Simulation summary

ordered Ba₀.₅Ca₀.₅ZnSi in P3̄m1, trigonal
functional: r2SCAN
shear modulus μ: 40.7 GPa
Young's modulus of elasticity: 97.4 GPa
Poisson coefficient: 0.20
crystallographic density Dx: 4.25 g/cm³
hydrostatic bulk modulus: 51.9 GPa
Ranganathan–Ostoja-Starzewski anisotropy index: 0.70

Mn₃Ge in Pm3̄n, cubic
functional: r2SCAN
shear modulus μ: 63.9 GPa
Young's modulus of elasticity: 151 GPa
Poisson coefficient: 0.18
crystallographic density Dx: 7.04 g/cm³
hydrostatic bulk modulus: 78.8 GPa
Ranganathan–Ostoja-Starzewski anisotropy index: 0.40
experimental value: Mn3Ge (hexagonal kagome, antiferromagnetic, P63/mmc): bulk modulus 65.9 GPa (single crystal, 300 K, resonant ultrasound spectroscopy)